Simulation summary

Task: estimate the GGA-PBEsol result for LiMn<sub>3</sub>Fe<sub>2</sub>O<sub>8</sub> (space group R3m) (at a pressure of 6 GPa).
Answer: density of electronic states g(E) within roughly 0.4 eV on either side of the Fermi level 0.505 states/eV per atom, spin polarization around the Fermi energy -95.34 % and largest local magnetic moment (spin contribution) 3.388 Bohr magnetons

Task: estimate the GGA-PBEsol result for schreibersite (Fe<sub>3</sub>P) (+1% strain applied along the [001] axis).
Answer: density of electronic states g(E) within roughly 0.4 eV on either side of the Fermi level 0.973 states/eV per atom, spin polarization around the Fermi energy -22.56 %, largest local magnetic moment (spin contribution) 2.058 Bohr magnetons, strain energy 0.896 meV/atom and uniaxial stress (tension positive) 2.446 GPa
When unstrained Fe3P (Fe3P type, I-4) is measured, the ordered moment is 2.12 μB (for Fe, Fe(I) site, neutron diffraction).

Task: estimate the HSE06@PBE result for Be<sub>2</sub>SnSiN<sub>4</sub> (space group I-4).
Answer: computed electronic band gap 4.49 eV

Task: estimate the HSE06@PBE result for CsTlF<sub>3</sub> (space group Fm-3m) (-1.6% biaxial strain parallel to (110)).
Answer: computed electronic band gap 3.18 eV

Task: estimate the GGA-PBE result for Mg3ZnO4 (space group Pm-3m) (+1.6% biaxial strain in the (001) plane).
Answer: strain energy 3.829 meV/atom and half-trace of the in-plane stress tensor (compression negative) 4.032 GPa

Task: estimate the GGA-PBEsol result for Ta<sub>3</sub>Nb<sub>2</sub>C<sub>5</sub> (space group C2/m) (+2.4% biaxial strain parallel to (010)).
Answer: computed electronic band gap 0.00 eV

Q: What does GGA-PBE give for HfNbAlC (space group P-3m1) (P-3m1-type order, 0% pairs of dissimilar atoms)?
A: The density of electronic states g(E) within roughly 0.4 eV on either side of the Fermi level is 0.354 states/eV per atom.

Q: What does SevenNet-0 (machine-learned potential) give for YGaAl2O6 (space group R3)?
A: The C<sub>44</sub> is 75.91 GPa, the Poisson's ratio (Voigt–Reuss–Hill average) is 0.306, the longitudinal wave speed c<sub>L</sub> in a polycrystal is 7.531 km/s, the shear sound speed (polycrystalline) is 3.984 km/s and the Debye temperature Θ<sub>D</sub> from the average sound velocity is 608.4 K.

Q: What does rSCAN give for a sheet of CrCl3?
A: The ionisation energy is 7.49 eV.

Q: What does GGA-PBEsol give for 2H delafossite CuAlO<sub>2</sub> (-1.2% biaxial strain parallel to (0001))?
A: The volume is 9.7 Å3/atom.
In experiments on unstrained CuAlO2 (P63/mmc), the volume is 9.99 Å³/atom (diffraction).

Task: estimate the GGA-PBEsol result for Cd<sub>3</sub>Zn<sub>2</sub>Se<sub>5</sub> (space group R3m) (+1.5% biaxial strain parallel to (11-20)).
Answer: m<sub>e</sub>* 0.06 m₀

Task: estimate the LDA result for Hf<sub>2</sub>V (space group P-3m1) (in the unit cell of Hf<sub>2</sub>Ta).
Answer: density of electronic states g(E) within roughly 0.2 eV on either side of the Fermi level 1.525 states/eV per atom